{"compound": "trigonal GaAlPAs", "space_group": "P3m1, no. 156", "system": "(0001) biaxial strain, ε = +0.5%", "method": "PBEsol", "remark": "doubtful", "average electronic part of the relative permittivity": 10.52, "long-wavelength index of refraction (isotropic average)": 3.244}
{"compound": "WMoS2Te2", "space_group": "Cm", "system": "-0.75% biaxial strain in the (100) plane", "method": "LDA", "direction-averaged hole mass mh (harmonic mean) [m_0]": 1.924, "strain energy [meV/atom]": 1.554, "average in-plane stress (σxx + σyy)/2 (tensile > 0) [GPa]": -1.512}
{"compound": "tetragonal Pt2CuAl6", "space_group": "I4/mmm, no. 139", "system": "(001) biaxial strain, ε = +0.75%", "method": "EAM (force field)", "volume per atom [Å3/atom]": 17}
{"compound": "rock-salt HfN", "method": "PBE", "density of states N(E) averaged over approximately EF ± 0.2 eV [states/eV per atom]": 0.300, "mean magnitude of the group velocity on the Fermi surface [10⁵ m/s]": 11.07, "isotropic shear modulus μ (Hill approximation) [GPa]": 152.4, "E_Hill [GPa]": 385.5, "single-crystal elastic constant C11 [GPa]": 602.2, "single-crystal elastic constant C12 [GPa]": 108.6, "measured": "shear modulus = 202 GPa (cubic), Young's modulus = 420 GPa (ceramic, 298 K, stoichiometric, porosity unknown), C11 = 679 GPa (295 K, neutron scattering), C12 = 119 GPa (rock salt)"}